Calculated properties

With DFT (PBE), we obtain for gamma-Si3N4 (Fd-3m, no. 227) ((001) plane strained biaxially by +1%, remaining dimensions unchanged) (remark: without LO-TO splitting) a top zone-centre optical mode of 910 cm-1. Experimentally, unstrained Si3N4 (P63/m) has a highest zone-centre phonon of 1047 cm⁻¹ (Raman).

With DFT (PBE), we obtain for a sheet of BiSbSTe2 (remark: without LO-TO splitting) a top zone-centre optical mode of 227 cm-1.